{"compound": "In₅BN₆", "space_group": "P31m", "method": "r²SCAN", "theoretical VBM–CBM gap [eV]": 0.43}
{"compound": "MgZnSnGeO6", "space_group": "R3", "system": "at 2 GPa", "method": "MACE-MPA-0+D3(BJ) (machine-learned potential)", "volume per atom [A^3/atom]": 10.7}
{"compound": "gallium(III) antimonide", "system": "(001) biaxial strain, ε_∥ = +2%, ε_⊥ = 0", "method": "PET-MAD-S 1.6+D3(BJ) (machine-learned potential)", "E_strain [meV per atom]": 7.838, "average of the two in-plane principal stresses (tension taken as positive) [GPa]": 2.095}
{"compound": "CoMn", "space_group": "P6̄m2", "system": "+3% strain applied along the [0001] axis", "method": "r²SCAN", "mean density of states in a window of roughly ±0.2 eV centred on E_F [states/eV per atom]": 1.366, "mean Fermi velocity ⟨v_F⟩ [10⁵ m/s]": 3.169, "E_strain [meV per atom]": 13.64, "uniaxial stress (tension positive) [GPa]": 14.34}
{"compound": "CuPt-ordered In₀.₅Ga₀.₅As", "system": "(0001) biaxial strain, ε_∥ = +3.6%, ε_⊥ = 0", "method": "GGA-PBE", "remark": "doubtful: the gap is so narrow that the bands may be crossed or inverted", "theoretical direct gap E_g,dir [eV]": 0.043, "measured": "unstrained In0.5Ga0.5As (alloy, F-43m): band gap = 0.81 eV"}
{"compound": "TaFeMn₂O₆", "space_group": "R3", "method": "r²SCAN", "net magnetic moment μ [μB per atom]": 0.50}
{"compound": "AlGaO₃", "space_group": "Cm", "system": "(001) biaxial strain, ε_∥ = -3%, ε_⊥ = 0", "method": "GGA-PBE", "mean nearest-neighbor separation [angstrom]": 1.818, "min. O–1NN distance [angstrom]": 1.770, "longest O bond length in the first coordination shell [angstrom]": 2.042}
{"compound": "Hf₃S₄Se₂", "space_group": "P3m1", "method": "PBE+D3(BJ)", "directional harmonic mean hole mass ⟨1/m_h*⟩⁻¹ [m₀]": 0.304, "relative energy vs. the P3̄m1 ordering with 33% heteroatomic pairs [meV per atom]": -0.094}
{"compound": "Hf₆CN₅", "space_group": "C2/m", "method": "GGA-PBEsol", "E_form [eV atom⁻¹]": -1.86}
{"compound": "RhNiAl2", "space_group": "P4/mmm", "system": "+2.4% uniaxial strain along [001]", "method": "GGA-PBEsol", "mean density of states in a window of roughly ±0.2 eV centred on E_F [states/eV per atom]": 0.403, "mean Fermi velocity ⟨v_F⟩ [10⁵ m/s]": 4.857, "E_strain [meV per atom]": 2.411, "uniaxial stress (tension positive) [GPa]": 2.478}
{"compound": "MgZn2O3", "space_group": "Cmc21", "method": "HSE06@PBE", "theoretical VBM–CBM gap [eV]": 3.08, "measured": "MgZn2O3 (alloy, P63mc): band gap = 3.99 eV (film, optical transmission)"}
{"compound": "Pb₂SnS₃", "space_group": "Immm", "system": "(001) plane strained biaxially by +1.5%", "method": "GGA-PBE", "remark": "doubtful: so small a gap may close between the k-points", "theoretical VBM–CBM gap [eV]": 0.06}